Within PBEsol, CuAu-I Ga0.5Al0.5As (at a pressure of 1 GPa) is found to have a volume per atom of 22.5 Å³ per atom.
Within LDA, AsHgI3Zn2 (Pm, monoclinic) is found to have a volume per atom of 31.7 Å³ per atom.
Within PBEsol, C3W2Zr2 (Imm2, orthorhombic) is found to have a volume per atom of 12.6 Å³ per atom.
SZn (P63mc, hexagonal) was studied in PET-OMAD-S (machine-learned potential), where its volume per atom equals 19.2 Å³ per atom. Experimentally, SZn (P63mc) has a volume of 19.78 Å³/atom (16-layer polytype, diffraction).
Within PBEsol, CaP4 (P21/c, monoclinic) is found to have a volume per atom of 22.6 Å³ per atom.
Within MACE-MPA-0 (machine-learned potential), CdCsNaO2 (C2/m, monoclinic) is found to have a volume per atom of 20.1 Å³ per atom.
Within PBEsol, PdPt5 (C2/m, monoclinic) is found to have a volume per atom of 14.9 Å³ per atom.
Within PBEsol, GaInNa2Te4 (I-4, tetragonal) (at a pressure of 8 GPa) is found to have a volume per atom of 26.2 Å³ per atom.
Within PBEsol, InP (P42/mnm, tetragonal) is found to have a volume per atom of 26.8 Å³ per atom. Experimentally, InP (F-43m) has a volume of 25.41 Å³/atom (diffraction).
AgMgSn2Sr (I-4m2, tetragonal) (+3% strain applied along the [001] axis) was studied in AM05, where its volume per atom equals 26.3 Å³ per atom.
Ca2Se5W (C2, monoclinic) was studied in r²SCAN, where its volume per atom equals 30.0 Å³ per atom.
Cd2Sn2SeTe3 (R3m) was studied in MACE-MPA-0 (machine-learned potential), where its volume per atom equals 29.5 Å³ per atom.